{"formula": "AlGa2ScO6", "sg": "Cm, monoclinic", "xc": "DFT-r2SCAN", "electron band mass [m_e]": 0.38}
{"formula": "Nb2Ta2TiN5", "sg": "R-3m, rhombohedral", "xc": "DFT-PBEsol", "ρ [g/cm^3]": 10.76, "average nearest-neighbor distance ⟨d_NN⟩ [angstrom]": 2.165, "lattice constant a [angstrom]": 3.071, "lattice parameter c [angstrom]": 37.74, "average distance from the Ti site to its 6 nearest neighbors [angstrom]": 2.140}
{"formula": "B11 CuTi", "case": "at 4 GPa", "xc": "DFT-PBE", "lowest Γ-point phonon frequency excluding acoustic modes (imaginary reported as negative) [1/cm]": 181.3}
{"formula": "tantalum carbide", "sg": "P3m1, trigonal", "xc": "PET-OMAD-S (machine-learned potential)", "V/N [Å³/atom]": 13.8, "lab value": "TaC (Fm-3m): volume 11.04 Å³/atom (diffraction)"}
{"formula": "ordered Zr0.5Ti1.5NbN3", "sg": "P4/mmm, tetragonal", "case": "+4.5% uniaxial strain along [100], other dimensions held", "xc": "DFT-r2SCAN", "average nearest-neighbor distance ⟨d_NN⟩ [angstrom]": 2.127, "shortest bond length from Nb to its first coordination sphere [angstrom]": 2.129, "longest Nb bond length in the first coordination shell [angstrom]": 2.331}
{"formula": "rhombohedral barium titanate", "case": "+4.5% shear strain between [0001] and [11-20]", "xc": "DFT-PBE", "calculated E_gap [eV]": 2.29, "lab value": "unstrained BaTiO3 (tetragonal, P4mm): band gap 3.3 eV"}
{"formula": "NbFeSe4", "sg": "Cm, monoclinic", "case": "+1% biaxial strain in the (100) plane", "xc": "PBE+rVV10L", "remark": "doubtful: it includes the strain energy of another functional's geometry", "strain energy per atom [meV atom⁻¹]": -2.208}
{"formula": "VNbTi2N4", "sg": "C2/m, monoclinic", "case": "-0.8% biaxial strain in the (100) plane", "xc": "DFT-PBE", "density of electronic states g(E) within roughly 0.2 eV on either side of the Fermi level [states/eV per atom]": 0.470}
{"formula": "tetragonal tungsten disilicide", "sg": "I4/mmm, tetragonal", "case": "-3.6% uniaxial strain along [001], other dimensions held", "xc": "DFT-PBE", "average nearest-neighbor distance ⟨d_NN⟩ [angstrom]": 2.521, "shortest bond length from W to its first coordination sphere [angstrom]": 2.532, "longest W bond length in the first coordination shell [angstrom]": 2.606}
{"formula": "Zr3Ta2CN4", "sg": "I4/mmm, tetragonal", "xc": "DFT-PBEsol", "formation energy [eV/atom]": -1.38}
{"formula": "AlIn2Sb3", "sg": "P3m1, trigonal", "xc": "DFT-PBE", "remark": "doubtful", "Voigt–Reuss–Hill shear modulus [GPa]": 18.16, "VRH-averaged elastic modulus E [GPa]": 47.38, "c11 [GPa]": 64.69, "c12 [GPa]": 34.10, "c13 [GPa]": 21.62, "c33 [GPa]": 78.89}
{"formula": "ordered W0.5Mo0.5Se2", "sg": "Pmma, orthorhombic", "case": "-2% biaxial strain in the (100) plane", "xc": "PBE+D3(BJ)", "calculated E_gap [eV]": 0.81, "lab value": "W0.5Mo0.5Se2 (monolayer, P63/mmc): optical gap 1.65 eV (monolayer, 12 K, photoluminescence)"}
{"formula": "VBGe2", "sg": "R3m, rhombohedral", "xc": "DFT-r2SCAN", "density of electronic states g(E) within roughly 0.2 eV on either side of the Fermi level [states/eV per atom]": 0.386, "average band velocity magnitude at E_F [10⁵ m/s]": 5.602}
{"formula": "lead zirconate", "sg": "Amm2, orthorhombic", "case": "-2.4% uniaxial strain along [100]", "xc": "DFT-PBE", "lattice constant a [angstrom]": 4.054, "cell length b [angstrom]": 5.960, "lattice parameter c [angstrom]": 6.119, "ρ [g/cm^3]": 7.782, "average nearest-neighbor distance ⟨d_NN⟩ [angstrom]": 2.093, "shortest bond length from Pb to its first coordination sphere [angstrom]": 2.358, "lab value": "PbZrO3 (Amm2): a = 4.134, b = 5.89, c = 5.897 Å (diffraction, on the paper's own axes); unstrained PbZrO3 (Pbam): density 8.3 g/cm³"}
{"formula": "ordered Hg0.5Zn0.5S0.5Se0.5", "sg": "R3m, rhombohedral", "xc": "Stillinger-Weber (force field)", "Voigt–Reuss–Hill shear modulus [GPa]": 25.46, "VRH-averaged elastic modulus E [GPa]": 67.94, "c11 [GPa]": 100.4, "c12 [GPa]": 51.11, "c13 [GPa]": 49.22, "c33 [GPa]": 116.7}
{"formula": "HFeSe2", "sg": "Pnnm, orthorhombic", "case": "+0.8% biaxial strain in the (001) plane", "xc": "PW91", "density of electronic states g(E) within roughly 0.2 eV on either side of the Fermi level [states/eV per atom]": 0.416, "spin polarization around the Fermi energy [%]": -12.56, "maximum local spin moment [Bohr magnetons]": 0.863}
{"formula": "Al2GaPAs2", "sg": "P3m1, trigonal", "case": "+0.75% uniaxial strain along [0001]", "xc": "GFN1-xTB (tight binding)", "V/N [Å³/atom]": 22.2}
{"formula": "ordered Ga0.5In0.5As0.5Sb0.5", "sg": "Pmm2, orthorhombic", "case": "+4.5% shear strain between [100] and [010]", "xc": "DFT-PBE", "strain energy per atom [meV atom⁻¹]": 3.322, "τ [GPa]": 0.801}
{"formula": "GeSi5N8", "sg": "R-3m", "xc": "DFT-PBE", "calculated lowest direct bandgap [eV]": 2.386}
{"formula": "VSiC2", "sg": "P3m1", "xc": "DFT-PBE", "V/N [Å³/atom]": 11.0}
{"formula": "niobium diselenide", "case": "nanosheet, +2% uniaxial strain along a shortest lattice vector, other dimensions held", "xc": "SCAN", "vacuum work function [eV]": 5.69}
{"formula": "ordered VTa0.5Nb0.5Se4", "sg": "C2/m, monoclinic", "xc": "SevenNet-0 (machine-learned potential)", "V/N [Å³/atom]": 21.0}
{"formula": "CuRh3WTa", "sg": "R3m, rhombohedral", "xc": "DFT-PBEsol", "density of electronic states g(E) within roughly 0.2 eV on either side of the Fermi level [states/eV per atom]": 1.042}
{"formula": "IrSi2", "sg": "Fm-3m, cubic", "case": "-1.2% uniaxial strain along [001]", "xc": "DFT-r2SCAN", "V/N [Å³/atom]": 15.3}
{"formula": "zinc-blende copper(I) chloride", "xc": "DFT-PBEsol", "Poisson's ratio (Voigt–Reuss–Hill average)": 0.414, "isotropic aggregate V_P [km/s]": 4.187, "transverse acoustic velocity v_T in polycrystalline form [km/s]": 1.601, "Debye temperature from elastic constants [K]": 204.2, "lab value": "Poisson's ratio 0.396 (zincblende, Hill average from single-crystal stiffnesses, ultrasonic pulse), longitudinal speed of sound 3.512 km/s (zincblende, Hill average from single-crystal stiffnesses, ultrasonic pulse), transverse speed of sound 1.456 km/s (zincblende, Hill average from single-crystal stiffnesses, ultrasonic pulse), Debye temperature 180 K (from elastic constants, from measured elastic constants with the piezoelectric term)"}
{"formula": "GeSi2", "sg": "Cm, monoclinic", "xc": "DFT-PBE", "lattice constant a [angstrom]": 10.92, "cell length b [angstrom]": 3.929, "lattice parameter c [angstrom]": 13.01, "ρ [g/cm^3]": 3.066, "average nearest-neighbor distance ⟨d_NN⟩ [angstrom]": 2.379, "β (conventional cell) [degrees]": 90.16}
{"formula": "MgCdSe2", "sg": "R3m", "xc": "RPBE+U", "V/N [Å³/atom]": 29.4}
{"formula": "GaB3As2Sb2", "sg": "P3m1, trigonal", "case": "at 4 GPa", "xc": "DFT-PBEsol", "density of electronic states g(E) within roughly 0.2 eV on either side of the Fermi level [states/eV per atom]": 0.076}
{"formula": "VScF6", "sg": "P-31m, trigonal", "xc": "vdW-DF-cx", "magnetic moment per atom [μB per atom]": 0.25}
{"formula": "IrMn3P", "sg": "P-4m2, tetragonal", "xc": "DFT-PBE", "magnetic moment per atom [μB per atom]": 0.00}
{"formula": "rock-salt zirconium nitride", "xc": "revTPSS", "density of electronic states g(E) within roughly 0.2 eV on either side of the Fermi level [states/eV per atom]": 0.334, "average band velocity magnitude at E_F [10⁵ m/s]": 10.18}
{"formula": "spinel cadmium indium selenide", "xc": "DFT-r2SCAN", "bulk modulus [GPa]": 61}